TaMo [No. 65], +1.2% [100]/[010] shear strain; PBE (remark: without LO-TO splitting); maximum zone-center phonon frequency (no LO-TO splitting): 214 cm⁻¹
In₄TeSe₂S [No. 156]; SevenNet-l3i5+D3(BJ) (machine-learned potential) (remark: without LO-TO splitting); maximum zone-center phonon frequency (no LO-TO splitting): 251 cm⁻¹
B2 ZrRu [Pm-3m], at 5 GPa; MS2; mean atomic volume: 16.7 Å3/atom [expt.: ZrRu (Pm-3m) at ambient pressure: volume = 17.21 Å³/atom (diffraction)]
PbGeO₄ [No. 65], in the unit cell of TiGeO₄; WC; calculated energy gap: 0.73 eV
Ti₂NbWCo₈ [No. 25], under biaxial strain of +1% in the (010) plane; PBEsol; N(E) within ~0.4 eV of E_F: 1.501 states/eV per atom; spin polarization around the Fermi energy: -9.59 %; maximum atom-resolved spin moment: 0.396 Bohr magnetons; average in-plane stress (σ_xx + σ_yy)/2 (tensile > 0): 4.490 GPa
C, two-dimensional crystal, uniaxial strain of +1% in the sheet plane, transverse to the shortest primitive vector; CHGNet 0.3.0 (machine-learned potential); softest optical mode frequency at q = 0 (negative if unstable): 460.1 cm⁻¹
Sn₂SSe [No. 25]; PET-OMAD-S (machine-learned potential); heat of formation: -0.44 eV/atom
M'-YTaO₄ [No. 13], +2% strain applied along the [001] axis; revPBE; calculated minimum direct band gap: 4.438 eV [expt.: unstrained YTaO4 (C2/c): optical gap = 5.0 eV (single crystal, absorption edge from Tauc plots of polarized transmittance)]
21R-SiC, +1% strain applied along the [0001] axis; MACE-MPA-0 (machine-learned potential); total energy per atom referenced to zero strain: 1.687 meV atom⁻¹; uniaxial stress σ (positive in tension): 5.092 GPa
AgCu₂In [No. 216], at 4 gigapascals; PET-MAD-S 1.6 (machine-learned potential); mean atomic volume: 14.9 Å3/atom
h-BN [P63/mmc], +2% uniaxial strain along [11-20]; HSE06@PBE; calculated energy gap: 4.75 eV [expt.: unstrained BN (h-BN, P63/mmc): band gap = 5.9 eV (approximate)]
PbSn [F-43m]; PBEsol; B_0: 35 GPa
Li₂RhGa [No. 216]; PET-MAD-S 1.6 (machine-learned potential); mean atomic volume: 13.1 Å3/atom [expt.: volume = 13.72 Å³/atom (diffraction)]
CdZnSi₂O₆ [No. 15]; HSE06@PBE; calculated minimum direct band gap: 4.629 eV
InN [No. 194]; PBE; mean atomic volume: 13.4 Å3/atom [expt.: InN (P63mc): volume = 15.39 Å³/atom (diffraction)]
Nb8Ni2GaSi [P422]; PBEsol; mean atomic volume: 15.8 Å3/atom